Calculated properties

Calculations on CoPtIr2Ge2Si6 [Pm] (-3% biaxial strain in the (001) plane, other dimensions held) with r2SCAN+SOC yield an electronic DOS in a window of about ±0.4 eV centered on the Fermi energy of 0.246 states/eV per atom, a strain energy of 34.02 meV per atom and an avg. in-plane stress (+ = tension) of -12.84 GPa.
Calculations on orthorhombic BiAuRb2 [Cmcm, No. 63] with r2SCAN yield an enthalpy of formation of -0.52 eV per atom.
With HSE06, we obtain for tetragonal InCa2BaO4F [I4/mcm, No. 140] (lattice fixed to that of BaCa2GaO4F) an average nearest-neighbor distance of 2.191 Å and an In-site bond length averaged over the 4 nearest neighbours of 2.002 Å.
With optB86b-vdW, we obtain for trigonal Zr2WNbS8 [P3m1, No. 156] a calculated bandgap of 0.00 eV.
Calculations on Rh4Ru5 [I4/mmm] with PET-OMat-S (machine-learned potential) (remark: without LO-TO splitting) yield a highest Γ-point phonon frequency of 240 1/cm.
With mBEEF, we obtain for tetragonal BaCsP [P4/nmm, No. 129] a CBM effective mass of 0.39 m_e.
Calculations on SnMo3Se3Te5 [P3m1] with LDA yield an electronic DOS in a window of about ±0.4 eV centered on the Fermi energy of 0.253 states/eV per atom.
With PBEsol, we obtain for Li3AuF6 [R3] (remark: doubtful: a missing or small moment may come from starting with too little spin, or none) an enthalpy of formation of -2.07 eV per atom.
Calculations on cubic GaFe2Ti [Fm-3m, No. 225] (biaxially strained by +0.75% in the (001) plane) with r2SCAN (remark: doubtful) yield a net magnetic moment μ of 0.92 μB per atom.
With SOGGA, we obtain for orthorhombic antiperovskite Ca3SiO [Pnma, No. 62] (3 GPa) (remark: doubtful) a calculated bandgap of 0.00 eV. Experiment gives Ca3SiO (Pnma) at ambient pressure a band gap of 0.87 eV (powder, diffuse reflectance).
With r2SCAN+rVV10, we obtain for monoclinic ZrMo4STe9 [Cm, No. 8] an electronic DOS in a window of about ±0.4 eV centered on the Fermi energy of 0.322 states/eV per atom.
Calculations on tetragonal Al3Co2Ru [P4/mmm, No. 123] with MVS yield an electronic DOS in a window of about ±0.2 eV centered on the Fermi energy of 0.423 states/eV per atom.